Calculated properties

## V$_{5}$Mo$_{7}$ in C2/m, #12
r2SCAN results
ε″ (interband, 3 eV): 22
ε″ (interband, 5 eV): 16

## Sc$_{3}$CSe$_{2}$ in C2/m, #12
r2SCAN results
G: 75.0 GPa
elastic modulus: 182 GPa
negative ratio of transverse to axial strain: 0.21
volumetric mass density: 4.77 g cm⁻³
modulus of hydrostatic compression: 106 GPa
universal anisotropic index: 0.12

## C$_{16}$H$_{22}$Ce$_{2}$O$_{14}$P$_{4}$ in P$\bar{1}$, #2
r²SCAN+rVV10 shifted to the HSE06 gap results
refractive index at 589 nm in a direction 48° from the b axis: 1.57
index of refraction at 589 nm along a principal axis tilted 26° from a: 1.69
RI at 589 nm (39° from the c axis): 1.73

## ordered Cs$_{0.5}$K$_{0.5}$TlCl$_{2}$ in P2/m, #10
r²SCAN+rVV10 results
enthalpy of formation: -1.7 eV/atom

## Na3Y2ScSe6 in C2/m
HSE06 results
calculated smallest direct band-gap energy E$_{g}$,dir: 3.05 eV
calculated band gap in the presence of spin-orbit coupling: 2.34 eV
calculated direct band gap with SOC: 3.01 eV

## Eu2PdH4 in Pnma
r2SCAN results
total magnetic moment per atom: 2.0 Bohr magnetons per atom

## Ni2FeGe in P4/mmm
r2SCAN results
electric field gradient (EFG) V$_{zz}$ at germanium nuclei: 2.68 ×10²¹ V/m²
η$_{Q}$(Ge): 0.00
absolute value of the nuclear quadrupole coupling constant of germanium: 12.7 MHz
position of the highest-frequency peak in the germanium NQR spectrum: 2.11 MHz

## ZrSi in Pnma
r2SCAN results
average volume per atom: 18 Å3/atom
measured: ZrSi (Cmcm): volume = 17.49 Å³/atom (diffraction)